Simulation summary

| Compound | Symmetry | System | measured | Functional | Remark | Result |
|---|---|---|---|---|---|---|
| CsCl-type AuCs | - | - | - | DFT-HSE06 | - | magnetic moment 0.00 μ_B/atom |
| CsCuHfS3 | Cmcm | - | - | DFT-r2SCAN | - | E_form -1.49 eV/atom |
| chalcopyrite GaAgS₂ | - | - | volume 21.30 Å³/atom (diffraction) | DFT-r2SCAN | - | volume 21.5 Å^3/atom |
| Mg3Pd4Pb | Im-3m | - | - | r2SCAN, from the optical spectrum | - | plasma frequency of the conduction electrons 6.33 eV |
| ordered ZnGeAs₁.₅P₀.₅ | Fmm2, orthorhombic | - | - | r2SCAN+D4 | - | volume 21.6 Å^3/atom |
| NiHfSb | Pnma, orthorhombic | - | - | DFT-PBE | - | magnetic moment 0.00 μ_B/atom |
| MgSnTe2 | P4/mmm | - | - | HSE06 with spin-orbit coupling | - | HSE06 band gap including spin–orbit coupling 0.00 eV; E_inv (HSE06, negative for inverted bands) -0.39 eV |
| BiSbF6 | Pmn21 | - | - | HSE06 with spin-orbit coupling | - | fraction of the CBM spin texture along a single axis (HSE06) 100 %; HSE06 spin splitting at the conduction band minimum 207 meV; E_g (HSE06+SOC) 4.64 eV; HSE06 spin-splitting energy ΔE at the VBM 0.000 meV; HSE06 conduction-band-edge Rashba constant 0.78 eV Å; linear spin-splitting coefficient at the valence band maximum (HSE06) 0.02 eV Å |
| BiSc₂As | R3̄m, rhombohedral | - | - | DFT-r2SCAN | - | theoretical density 6.56 g/cm3; energy relative to competing phases 26 meV per atom; electronic DOS g(E_F) 0.18 per eV per atom |
| CaNa₂GeO₄ | Pmn2₁, orthorhombic | temperature: 300 | - | Boltzmann equation in PET-MAD, on a structure that the potential relaxed and DFT didn't | - | mean phonon thermal conductivity κ_ph at 300 K from the Peierls-Boltzmann equation with a learned interatomic potential 3.05 W m-1 K-1; phonon thermal conductivity in the direction of highest conductivity at 300 K from Boltzmann transport calculations with an ML potential 3.66 W m-1 K-1; phonon thermal conductivity κ_ph in the direction where it is lowest, from the Boltzmann equation with an ML potential at 300 K 2.46 W m-1 K-1; anisotropy factor κ_lat(max)/κ_lat(min) at T = 300 K from the BTE with MLIP force constants 1.49; average isotopically pure lattice thermal conductivity at 300 K (BTE, machine-learning potential) 3.06 W m-1 K-1; phonon ⟨Γ/ω⟩ at 300 K (MLIP, BTE) 3.7 % |
| SnPbS₂ | Pmc2₁, orthorhombic | - | SnPbS2 (Pnma): optical gap 1.05 eV | rev-vdW-DF2 | - | computed bandgap 0.00 eV |
| BaIBr | R3m | - | BaIBr (Pnma): density 5.2 g/cm³ (single crystal, Eu-doped) | r2SCAN+rVV10 | - | theoretical density 4.27 g/cm3; energy relative to competing phases 270 meV per atom; cohesive energy per atom 3.82 eV/atom |
| Ag₃Cs₂Br₇ | Pm, monoclinic | - | - | r2SCAN+rVV10 | - | volume 32.4 Å^3/atom |
| Ir₂WLi | R3m, rhombohedral | - | - | r2SCAN with spin-orbit coupling | - | average spin splitting at the Fermi level (r2SCAN) 85 meV |
| Zn₉Mo | R3̄m, rhombohedral | - | - | PBEsol, at 300 K with vibrations | - | finite-temperature volume V at 300 K (DFT-PBEsol, vibrations included) 14.30 Å^3/atom |
| HfMnRh2 | Fm-3m | - | - | DFT-r2SCAN | - | maximum local magnetic moment 4.10 Bohr magnetons; magnetisation μ_0M 0.90 T; absolute spin polarisation at the Fermi level 6 %; energy advantage of parallel spin alignment over the best alternative arrangement 80 meV per magnetic atom |
| hexagonal TiBaSe₃ | - | - | band gap 0.2 eV (polarised FTIR transmission) | r2SCAN+rVV10 | - | computed bandgap 0.00 eV |
| Al₂PbI₂Br₆ | C2/m, monoclinic | - | - | DFT-HSE06 | - | computed bandgap 3.96 eV |
| RuB2 | Pmmn | - | - | r2SCAN+rVV10 | - | magnetic moment 0.00 μ_B/atom |
| TeO₂ | Pnma, orthorhombic | - | TeO2 (P43212): highest zone-centre phonon 786 cm⁻¹ (single crystal, 85 K, Raman scattering) | r2SCAN+rVV10 | without LO-TO splitting | highest phonon wavenumber at q = 0 (without LO–TO splitting) 786 cm⁻¹ |
| NaI | P6₃/mmc, hexagonal | - | NaI (NaCl type, Fm-3m): refractive index 1.775 (at 589 nm, 291 K) | r2SCAN, of the electrons alone, at long wavelengths | - | birefringence magnitude 0.061; refraction index 1.642 |
| Fe₃Mn₂Th | P6mm, hexagonal | - | - | DFT-r2SCAN | - | magnetic moment 0.00 μ_B/atom |
| Rb2Pd3Te4 | Fddd | temperature: 300 | - | DFT-r2SCAN | - | r2SCAN BTE 4ph share of heat-carrying phonon scattering at T = 300 K 17 %; mean free path above which phonons carry half of the heat at 300 K (Boltzmann transport, r²SCAN) 10.2 nm |
| ZrMgK₂O₄ | C2/m, monoclinic | - | - | DFT-r2SCAN | - | static dielectric constant 15.1 |